Simulation summary

Q: What does r2SCAN+U give for Ba₅Y₈Mn₄O₂₁ (I4/m)?
A: The largest local moment is 3.97 Bohr magnetons, the spontaneous magnetization is 0.00 T and the energetic preference for ferromagnetism over the lowest-lying alternative ordering is -5 meV per magnetic atom.

Task: estimate the strained cells' levels (r2SCAN, without spin-orbit coupling) result for Tl₂MgSnTe₄ (I4̄2m).
Answer: deformation potential constant for holes 3.4 eV

Q: What does r2SCAN, with independent particles give for Fe2NiB (Pnma)?
A: The k (film, λ = 193 nm) is 1.86 and the film refractive index at 193 nm is 1.48.

Task: estimate the Eliashberg theory (on r2SCAN's linear response, with PBEsol's spin-orbit correction) result for Sc5Sb4Se (Immm).
Answer: r2SCAN electronic specific heat coefficient γ, including any spin-orbit correction 7.78 mJ/(mol K²), r2SCAN superconducting critical temperature from the anisotropic Eliashberg equations with any spin–orbit coupling (SOC) correction applied 0.0 K, λ 0.19, Tc (isotropic Migdal–Eliashberg) 0.0 K, λ⟨ω²⟩ (r2SCAN, with any SOC correction) 83 meV² and logarithmic moment ω_log of the Eliashberg spectral function at the r2SCAN level, after any spin-orbit correction 18.2 meV

Task: estimate the the Boltzmann equation for a metal (on r2SCAN's electron-phonon coupling, with PBEsol's spin-orbit correction) result for HfZr₃N₄ (R3̄m).
Answer: electron mean free path λ at room temperature (r2SCAN, with any SOC correction) 4.6 nm, electron-phonon resistivity ρe-ph at room temperature 17.46 uOhm cm, r2SCAN square-wire resistivity ρ (w = 8 nm, T = 300 K, any SOC correction included) 25.6 uOhm cm, Drude relaxation time at room temperature (r2SCAN, with any spin-orbit correction) 4.4 fs, resistivity anisotropy ρ_max/ρ_min (r2SCAN, with any spin-orbit correction) 1.14 and minimum over directions of the phonon-limited resistivity ρ at room temperature (r2SCAN, with SOC correction if any) 16.77 uOhm cm

Q: What does HSE give for CdPt₃O₆ (Cmmm) (temperature: 300)?
A: The phonon thermal conductivity along c at room temperature from Boltzmann transport calculations with the HSE06 hybrid functional is 57.28 W m-1 K-1.

Task: estimate the r2SCAN+rVV10 result for Cu₂InBSe₄ (I4̄).
Answer: κ_lat along the a axis at room temperature from the phonon Boltzmann equation in r2SCAN 3.74 W m-1 K-1, lattice thermal conductivity along the b axis at room temperature (BTE, r2SCAN) 3.74 W m-1 K-1, c-axis lattice thermal conductivity at room temperature from the Boltzmann transport equation with r2SCAN 3.46 W m-1 K-1, κ-weighted median phonon MFP (r2SCAN, BTE, 300 K) 70.7 nm, average lattice thermal conductivity κL at room temperature without isotope scattering (Boltzmann transport equation, r2SCAN) 3.72 W m-1 K-1 and 4ph scattering rate Γ_4ph normalised by the total rate for heat-carrying modes at room temperature (BTE with r2SCAN force constants) 10.9 %

Task: estimate the HSEsol result for Tl2CdGeTe4 (I-42m).
Answer: theoretical direct band gap 0.65 eV, theoretical energy gap including spin-orbit interaction 0.47 eV, theoretical density 7.43 g/cm^3 and ΔE vs. competing phases -4 meV/atom

Task: estimate the r2SCAN+rVV10 result for RbSb₅S₈ (Cm).
Answer: net magnetization 0.0 μ_B/atom

Task: estimate the HSE result for X1-lutetium monosilicate.
Answer: theoretical direct band gap 6.66 eV and theoretical energy gap including spin-orbit interaction 6.34 eV
Experimentally, Lu2SiO5 (C2/c) has an optical gap of 6.6 eV (8 K).

Task: estimate the r²SCAN result for Sc₃InN₂(101̄2) surface (P6₃/mmc).
Answer: E_surf 1.5 J/m²

Task: estimate the r²SCAN result for Na2CdIn (Pmma).
Answer: net magnetization 0.0 μ_B/atom

Q: What does r²SCAN give for the (100) face of DyO(NO₃) (Aem2) (remark: 4f levels left out)?
A: The ionisation energy is 8.3 eV.

Q: What does r2SCAN+rVV10, harmonic give for Tl₂Ti₄O₉ (C2/m)?
A: The r2SCAN wavenumber of the lowest Γ-point optical phonon (negative when imaginary) is -7 cm-1, the frequency of the top phonon branch at Γ at the r2SCAN level, ignoring LO-TO splitting is 911 cm-1, the minimum r2SCAN phonon frequency at cell-doubling zone-boundary points (negative if imaginary) is -15 cm-1, the largest-magnitude imaginary frequency in the r2SCAN phonon spectrum (shown as negative, 0 if none) is -15 cm-1 and the max. phonon freq. (r2SCAN) is 930 cm-1.

Q: What does anisotropic Eliashberg theory in r2SCAN give for Sc₅CN₄ (I4/m)?
A: The r2SCAN superconducting critical temperature from the anisotropic Eliashberg equations with any spin–orbit coupling (SOC) correction applied is 0.0 K.

Task: estimate the r²SCAN result for Cd₃ZnSe₄ (P4̄3m).
Answer: theoretical density 5.49 g/cm^3, ΔE vs. competing phases 9 meV/atom and cohesive energy of the solid 2.63 eV/atom